## trippkeite (copper(II) metaarsenite)
vdW-DF2 results
elastic stiffness coefficient c$_{33}$: 122 GPa
elastic stiffness coefficient c$_{44}$: 7.8 GPa
elastic stiffness coefficient c$_{66}$: 18.0 GPa

## potassium red bronze (Mo$_3$KO$_9$)
B3LYP results
cell volume per atom: 14.8 Å^3/atom
experiment: volume 13.59 Å³/atom (diffraction)

## spinel V$_2$FeO$_4$
optB86b-vdW results
aggregate shear modulus: 42.6 GPa
tensile modulus (isotropic): 119 GPa
isotropic Poisson ratio ν: 0.396
elastic stiffness coefficient c$_{11}$: 235 GPa
elastic stiffness coefficient c$_{12}$: 169 GPa
elastic stiffness coefficient c$_{13}$: 169 GPa

## filled skutterudite Ru$_4$LaP$_{12}$
r2SCAN+D3 results
net magnetization: 0.00 μB/atom